Calculations on K2LiVS4 in Fddd with HSE06 hybrid DFT yield a calculated E_gap of 2.55 eV.
With PBEsol+U+V, we obtain for CoTiO3 in R3c (element: Co) a mean linear-response U of 7.56 eV, an average metal–ligand intersite Hubbard V from linear response of 0.90 eV and a fraction of d character at the top of the valence band in PBEsol+U+V of 21 %.
Calculations on NiTeSe in P-3m1 with derived from a Pourbaix diagram (r2SCAN, with tabulated energies of ions and oxides) yield a worst-case Pourbaix instability ΔG_pbx normalised per nickel atom (pH = 0, E = −0.2 to 0.2 V) of 0.56 eV.
Calculations on ScIrZn2 in Fm-3m with DFT (PBE) yield an E_form of -0.47 eV per atom.
With DFT (PBE), we obtain for Mn(N3)2 in P-3m1 an E_form of 0.50 eV per atom. Experiment gives Mn(N3)2 (phase not stated) a formation enthalpy of 92.3 kcal/mol.
With r2SCAN meta-GGA, we obtain for FeIr3 in I4/mmm an average volume per atom of 13.8 Å³ per atom.
With r2SCAN meta-GGA, we obtain for CoAlSi in I4/mmm a calculated density of 4.68 g/cc, an E_coh of 4.67 eV per atom and a Fermi-level density of states of 0.48 per eV per atom.
With r2SCAN+rVV10, we obtain for Rb4N5(N3)I2 in Pmm2 an E_form of -0.54 eV per atom.
With r2SCANh, we obtain for LiAsO3 in Pnma a net magnetization of 0.00 Bohr magnetons per atom.
Calculations on GaTeCl in P3m1 with r2SCAN+D4 yield a calculated energy gap of a single layer in vacuum of 2.43 eV.
With r2SCAN meta-GGA, we obtain for Li2OsTaO6 in Pc an average volume per atom of 10.2 Å³ per atom.
With r2SCAN+rVV10, we obtain for Ni2Se2BrCl in Pmm2 a calculated E_gap of 0.00 eV.
With r2SCAN meta-GGA, we obtain for Fe2MnSb in Cmcm a calculated density of 8.11 g/cc, a signed distance to the hull of all other phases (positive above) of 156 meV per atom, an E_coh of 3.74 eV per atom and a Fermi-level density of states of 0.57 per eV per atom.
Calculations on Rb2MnVCl6 in Fm-3m with r2SCAN+U yield an E_form of -1.90 eV per atom.
With DFT (PBE), we obtain for ScTiC2 in R-3m a modulus of rigidity of 118 GPa and a modulus of elasticity of 295 GPa.
Calculations on Rb2NiP2 in Imma with r2SCAN meta-GGA yield an average volume per atom of 42.7 Å³ per atom.
With r2SCAN meta-GGA, we obtain for La2GaAlO6 in C2/m an E_form of -3.29 eV per atom.
Calculations on Heusler Cu2ZrIn with r2SCAN meta-GGA yield a net magnetization of 0.00 Bohr magnetons per atom.
Calculations on CsTaCl6 in C2/c with r2SCAN+rVV10 yield an average volume per atom of 28.1 Å³ per atom.
With HSEsol, we obtain for PtTeCl in Pnma a calculated smallest valence-to-conduction band separation at the same k-point of 1.20 eV, a bandgap calculated with spin–orbit coupling (SOC) of 1.04 eV, a calculated density of 7.99 g/cc and a signed distance to the hull of all other phases (positive above) of 77 meV per atom.
Calculations on Tl3Mo3Te4 in P63/m (no spin) with r2SCAN meta-GGA yield an E_form of -0.36 eV per atom.
With r2SCAN meta-GGA, we obtain for La4Co3O10 in I4/mmm a calculated E_gap of 0.00 eV.
Calculations on NbSeI3 in P2/c with r2SCAN+D4 yield an average volume per atom of 35.4 Å³ per atom.
Calculations on SrYPb in I4/mmm (NM calculation) with r2SCAN meta-GGA yield a calculated density of 6.06 g/cc, an E_coh of 3.57 eV per atom and a Fermi-level density of states of 0.36 per eV per atom.
With r2SCAN+U, we obtain for RbMnCl4 in P4/mmm a net magnetization of 0.67 Bohr magnetons per atom.
Calculations on Rb2PtAs2 in Cmcm with HSE06 hybrid DFT yield a calculated smallest valence-to-conduction band separation at the same k-point of 1.28 eV.
With r2SCAN meta-GGA, we obtain for BaZnSi in P4/nmm an average volume per atom of 25.7 Å³ per atom. In experiments on BaZnSi (P63/mmc), the volume is 26.90 Å³/atom (diffraction).
Calculations on wolframite InNbO4 with HSE06 hybrid DFT yield a calculated E_gap of 4.81 eV.
With r2SCAN meta-GGA, we obtain for BaMn2SnSb in P4/nmm an average volume per atom of 27.2 Å³ per atom.
With r2SCAN meta-GGA, we obtain for CsCo2Se2 in I4/mmm a calculated density of 5.81 g/cc.
With r2SCAN+rVV10, we obtain for CaICl in P-3m1 a signed distance to the hull of all other phases (positive above) of 37 meV per atom.
Calculations on CsBaSb in Pnma with r2SCAN meta-GGA yield a calculated density of 4.46 g/cc, a signed distance to the hull of all other phases (positive above) of -52 meV per atom and an E_coh of 2.77 eV per atom.